We ran HSE06 on Zr2Ag2InSn3 in Fmmm and found that its calculated bandgap energy is 0.00 eV.

We ran r²SCAN on a Ti4C2SbP(11-20) slab in P-6m2 (7.9 Å thick layer) and found that its calculated bandgap energy is 0.00 eV.

We ran HISS on a Ru2CoNiAl4(1 0 0) slab in I4/mmm (8.3 Å thick layer) and found that its calculated bandgap energy is 0.00 eV.

We ran HSE06 on an Ag2GeS2Te(1 0 0) slab in Imm2 (8.3 Å thick layer) and found that its calculated bandgap energy is 2.01 eV.

When a HfGaAl(0 0 1) slab in P4/nmm (7.0 Å thick layer) is calculated with GGA-PBEsol, the calculated bandgap energy is 0.00 eV.

When ordered Si0.5Ge0.5S in C2 is calculated with evGW0@r2SCAN, the calculated bandgap energy is 1.21 eV.

When zinc-blende ScN in F-43m is calculated with r2SCAN0, the calculated bandgap energy is 4.63 eV. Experimentally, ScN (Fm-3m) has a band gap of 0.9 eV.

When a (110) surface slab of Sr2AuBi (~8 Å thick, outermost Bi replaced by As) is calculated with r²SCAN, the calculated bandgap energy is 0.40 eV.

We ran HISS on the (11-20) surface of RbScTe2 in R-3m (6.4 Å film) and found that its calculated bandgap energy is 1.93 eV.

We ran HSE12s on Ti6CSb2 in Fm-3m and found that its calculated bandgap energy is 0.00 eV.

We ran HSE06 on Pd5Ag2 in C2/c and found that its calculated bandgap energy is 0.00 eV.

We ran evGW0@r2SCAN on an α-Li2O(1 1 0) slab (8.1 Å thick layer) (remark: doubtful) and found that its calculated bandgap energy is 6.56 eV. When bulk Li2O (Fm-3m) is measured, the band gap is 8.0 eV.